DFT results

monoclinic V4Ag3O12 (P2/c, #13); r2SCAN+U; modulus of elasticity in shear 11 GPa; Young's modulus E 31 GPa
cubic V4Mn3GdO12 (Im-3, #204); r2SCAN+rVV10 (remark: the magnetic order is undecided); magnetic moment 0.65 μ_B/atom
tetragonal In4Pd15Tm (P4/mmm, #123); DFT-r2SCAN; ΔH_f -0.57 eV/atom
rhombohedral Ti5CN4 (R-3m, #166); DFT-r2SCAN; volumetric mass density 5.32 g/cm³; energy relative to competing phases 11 meV/atom; cohesive energy per atom 6.78 eV/atom; DOS at the Fermi level 0.39 per eV per atom
BaTiO3 (Amm2), (100) surface; r2SCAN+rVV10; specific surface energy 1.34 J m⁻²
tetragonal Ga2TeS2 (I4_1md, #109); the study of doping limits (r2SCAN, against HSE06's band edges); n-type doping limit below the conduction band minimum 0.43 eV; lowest Fermi level attainable by p-type doping, referenced to the VBM 0.07 eV
tetragonal NiLaAs2 (I-4m2, #119), (1 1 0)-oriented surface; RPBE; ΔE_H (RPBE) 0.37 eV; ΔE_S (RPBE) -0.372 eV; DFT-RPBE ΔΔE_ads(H − S) 0.74 eV
CsRu2S2 (I4/mmm), (001) surface; DFT-r2SCAN; electron work function 1.70 eV
tetragonal BiHf (P4/nmm, #129); r2SCAN+rVV10; bulk modulus K 43 GPa
monoclinic Sb2TeS5 (P2_1/m, #11); r2SCAN+rVV10; bulk modulus K 16 GPa
inverse spinel Al2MgO4 (P4_122, #91), (1 1 0)-oriented surface; DFT-r2SCAN; E_vac − E_VBM 6.44 eV
cubic OsLaNaH6 (F-43m, #216); DFT-HSE06; theoretical smallest direct gap 3.94 eV
monoclinic BiAlB2O6 (C2, #5); DFT-HSE06; theoretical band gap E_g 5.58 eV
orthorhombic Ga5AgMg6 (Cmmm, #65), (1 3 2)-oriented surface; RPBE (remark: relaxed again to a volume 9% larger than its try's); ΔE_Cl (RPBE) -1.569 eV
CoIn8 (P-62m); DFT-r2SCAN; atomic volume 23.5 Å³/atom
orthorhombic GaFeMn14 (Cmmm, #65), (1 1 1)-oriented surface; DFT-r2SCAN; specific surface energy 1.55 J m⁻²
orthorhombic W5Ta6Ti (Immm, #71), (1 2 3)-oriented surface; DFT-r2SCAN; electron work function 4.82 eV
tetragonal Co3Fe2 (I4/mmm, #139); DFT-r2SCAN; volumetric mass density 8.48 g/cm³; energy relative to competing phases 0 meV/atom; cohesive energy per atom 4.88 eV/atom; DOS at the Fermi level 0.42 per eV per atom
LaAuCd (P-62m); DFT-r2SCAN; atomic volume 25.2 Å³/atom [observed: volume 24.74 Å³/atom (diffraction)]
TiCu3Zn (Cmcm); r2SCAN+rVV10; volumetric mass density 8.00 g/cm³; energy relative to competing phases 22 meV/atom; cohesive energy per atom 3.92 eV/atom; DOS at the Fermi level 0.28 per eV per atom
rhombohedral Ir2Cs3O8 (R-3m, #166); DFT-r2SCAN; atomic volume 21.3 Å³/atom
CdZnSi2As4 (I-4); r2SCAN+rVV10; theoretical smallest direct gap 1.35 eV
Na2Ba2FeTi3Si4O18 (P1); r2SCAN+U; modulus of elasticity in shear 53 GPa; Young's modulus E 135 GPa
rhombohedral SiAsTe3 (R-3, #148); DD-RSH-CAM with spin-orbit coupling; theoretical band gap E_g 0.85 eV
orthorhombic Al7Ag5Ba (Imm2, #44); DFT-r2SCAN; ΔH_f -0.13 eV/atom
rhombohedral Sc2SrO (R-3m, #166), (10-14)-oriented surface; DFT-r2SCAN; electron work function 2.72 eV
orthorhombic Ga4Cu4La3 (Immm, #71); DFT-r2SCAN; ΔH_f -0.48 eV/atom
orthorhombic CuNbGe (Pnma, #62), (2 1 0)-oriented surface; the study of adsorption in HSE06+D4 (starting from r2SCAN's structures); H adsorption energy (HSE06+D4) -0.655 eV; ΔE_ads(CO) at the HSE06-D4 level -1.67 eV; E_ads(H) − E_ads(CO) (HSE06+D4) 1.01 eV
AgInS2 (Pna21), interstitial H; the study of a defect in DD-RSH-CAM (with r2SCAN's lattice and size correction); E_A − E_VBM of the defect (DD-RSH-CAM) 2.22 eV; DD-RSH-CAM defect formation energy of the +1 hydrogen interstitial at the valence band edge (relative to gaseous H2) -0.29 eV
YMgCo2Ni2 (Imm2); DFT-r2SCAN; lowest antisite pair formation energy 0.07 eV
orthorhombic V4O9 (Pnma, #62); r2SCAN+U; modulus of elasticity in shear 46 GPa; Young's modulus E 123 GPa
LaAsSe4 (P-1); G0W0 from r2SCAN; quasi-particle gap from single-shot GW 1.33 eV